Crystal & Symmetry & Case & Method & Result & observed \\
\hline
LaB₆ & Pm3̄m, no. 221 & - & SevenNet-l3i5 (machine-learned potential) & volume 10 Å³/atom & volume 10.26 Å³/atom (diffraction) \\
WMoO₆ & Pm, no. 6 & - & rVV10 & calculated band gap 1.4 eV & - \\
MoC & P3m1, no. 156 & +3% equibiaxial strain in (0001) & PET-OMat-S (machine-learned potential) & volume 12 Å³/atom & - \\
AlVN2H & P-6m2 & +2% biaxial strain in the (0001) plane, other dimensions held & GGA-PBEsol & calculated band gap 0.0 eV & - \\
Al₄PAs₃ & Amm2, no. 38 & - & GGA-PBEsol & density 3.388 g/cm³; mean distance to the nearest neighbour 2.417 Å; lattice constant a 3.982 Å; lattice constant b 7.960 Å; lattice constant c 11.25 Å; mean distance from the Al site to its 4 nearest neighbours 2.437 Å & - \\
RuAl₅ & Amm2, no. 38 & - & MACE-MPA-0 (machine-learned potential) & shear modulus (Hill average) 34.33 GPa; Young's modulus (Hill average) 93.49 GPa & - \\
GaIn₄P₄As & R3m, no. 160 & - & WC & formation energy -0.2 eV/atom & - \\
InGaSeTe & Ima2, no. 46 & -1.2% equibiaxial strain in (001) & r²SCAN & lattice constant a 6.862 Å; lattice constant b 7.896 Å; lattice constant c 8.516 Å; density 5.630 g/cm³; mean distance to the nearest neighbour 2.814 Å; shortest distance from Te to its first shell of neighbours 2.826 Å & - \\
CaGa2 & P63/mmc & +2% biaxial strain in the (0001) plane & r²SCAN & density of states within about 0.2 eV of the Fermi level 0.098 states/eV per atom; mean in-plane stress, positive in tension 2.611 GPa & - \\
SnHfSe₄ & Cmmm, no. 65 & - & GGA-PBEsol & density of states within about 0.2 eV of the Fermi level 0.217 states/eV per atom & - \\
Cd4ZnSeS4 & Cm & +2.4% uniaxial strain along [010] & SCAN & calculated smallest direct gap 1.528 eV & - \\
ZrS₂ & P3̄m1, no. 164 & - & PBE+D3(BJ) & lowest optical phonon at the zone centre (negative if imaginary) 159.0 cm⁻¹ & - \\